Calculated properties

ordered ZnS0.5Te0.5 (space group R3m), +0.75% biaxial strain in the (0001) plane | HSE06@PBE | calculated VBM–CBM gap 1.14 eV; vs experimental value: unstrained ZnS0.5Te0.5 (alloy): band gap = 2.36 eV
wurtzite ZnS (space group P63mc) | PET-OMAD-S (machine-learned potential) | arithmetic mean of the Voigt and Reuss shear moduli 35.04 GPa | Young's modulus (Voigt–Reuss–Hill average) 91.02 GPa | elastic constant C11 125.5 GPa | elastic constant C12 56.33 GPa | elastic constant C13 42.44 GPa | elastic constant C33 145.3 GPa; vs experimental value: shear modulus = 33.3 GPa (single crystal), Young's modulus = 87.3 GPa (single crystal), C11 = 122 GPa (single crystal, ultrasonic), C12 = 59 GPa (single crystal, ultrasonic), C13 = 50.9 GPa, C33 = 138 GPa (single crystal, ultrasonic)
face-centered cubic Ti | GGA-PBEsol | a-axis length 4.047 Å | crystal density 4.796 g/cm³ | mean nearest-neighbour distance 2.862 Å | average distance d_avg from Ti to the 12 nearest atoms 2.862 Å; vs experimental value: Ti (fcc, Fm-3m): a = 4.116 Å (film, nanostructure, nanocrystalline, ECR plasma sputtered on NaCl, X-ray and electron diffraction); Ti (phase not stated): density = 4510 kg/m³ (100 K)
CdIrSi3 (space group I4mm) | PET-MAD-S 1.6 (machine-learned potential) | elastic constant C44 39.42 GPa | Poisson's ratio (Hill) 0.366 | polycrystalline longitudinal elastic wave velocity v_l 4.645 km/s | transverse sound velocity v_t of the polycrystalline aggregate 2.137 km/s | θ_D from the mean sound velocity 283.4 K